Simulation summary

Compound & Symmetry & System & Method & Remark & Result & observed \\
\hline
WMoGe$_2$Si$_2$ & P4mm & superlattice period 2 + 2 & GGA-PBE & doubtful: the k-mesh, or the interpolation on it, may be too coarse & DOS near E$_F$ (about ±0.4 eV) 0.191 states/eV per atom & - \\
NiPt$_2$TiSi$_4$ & Pm & - & GGA-PBEsol & doubtful: the average over energy may be far from the value at the Fermi level itself, and can even change the other way & DOS near E$_F$ (about ±0.4 eV) 0.541 states/eV per atom & - \\
GaInPSb & P3m1 & - & LDA & - & DOS near E$_F$ (about ±0.4 eV) 0.181 states/eV per atom & - \\
Ni$_3$Pt$_3$CoMn & Pmm2 & superlattice period 1 + 1 & WC & - & DOS near E$_F$ (about ±0.4 eV) 1.192 states/eV per atom; spin polarization near the Fermi level -32.00 %; largest local magnetic moment (spin contribution) 3.325 μ_B & - \\
fcc Al & - & - & GGA-PBE & - & DOS near E$_F$ (about ±0.4 eV) 0.389 states/eV per atom; orientationally averaged unscreened plasma frequency 12.45 eV; product of resistivity and electron mean free path, averaged over directions 5.017 10⁻¹⁶ Ω m² & plasma energy 14.9 eV, product of resistivity and mean free path 7.6 10⁻¹⁶ Ω m² (single crystal, by Fuchs' model, residual resistivity against thickness) \\
Sn$_2$Zr$_2$S$_4$SeTe$_3$ & Cm & superlattice period 1 + 1 & PBE+SOC & - & DOS near E$_F$ (about ±0.4 eV) 0.258 states/eV per atom & - \\
CuZnMg$_2$O$_4$ & P$\bar{6}$m2 & superlattice period 1 + 1 & GGA-PBEsol & - & DOS near E$_F$ (about ±0.4 eV) 0.219 states/eV per atom; spin polarization near the Fermi level -47.58 %; largest local magnetic moment (spin contribution) 0.572 μ_B & - \\
NbTaHf$_2$C$_2$N$_2$ & R3m & superlattice period 2 + 2 & GGA-PBE & - & DOS near E$_F$ (about ±0.4 eV) 0.305 states/eV per atom & - \\
SrGe$_2$ & P6/mmm & - & PBE+D3(BJ) & - & DOS near E$_F$ (about ±0.4 eV) 0.435 states/eV per atom & - \\
In$_3$NPSb & P3m1 & - & r²SCAN & - & DOS near E$_F$ (about ±0.4 eV) 0.189 states/eV per atom & - \\
WTaSe$_2$S$_2$ & P3m1 & superlattice period 4 + 4 & rev-vdW-DF2 & doubtful & DOS near E$_F$ (about ±0.4 eV) 0.371 states/eV per atom & - \\
InSc$_2$ & P6$_3$/mmc & - & GGA-PBE & doubtful & DOS near E$_F$ (about ±0.4 eV) 1.131 states/eV per atom & - \\
GaAlNAs & P3m1 & - & SCAN & - & DOS near E$_F$ (about ±0.4 eV) 0.123 states/eV per atom & - \\
Al$_2$VTaSc$_2$As$_2$ & Pm & superlattice period 1 + 1 & SCAN & - & DOS near E$_F$ (about ±0.4 eV) 0.399 states/eV per atom & - \\
HgCuLi$_2$Sb$_2$ & P3m1 & superlattice period 3 + 3 & GGA-PBEsol & - & DOS near E$_F$ (about ±0.4 eV) 0.296 states/eV per atom & - \\
Pb$_2$La$_3$Ca$_3$ & R$\bar{3}$m & superlattice period 1 + 1 & GGA-PBEsol & - & DOS near E$_F$ (about ±0.4 eV) 0.862 states/eV per atom; isotropic shear modulus μ (Hill approximation) 24.54 GPa; Hill Young's modulus E$_H$ 59.97 GPa; Poisson's ratio (Voigt–Reuss–Hill average) 0.222; polycrystalline P-wave velocity 3.302 km/s; transverse elastic wave velocity in the polycrystal 1.974 km/s & - \\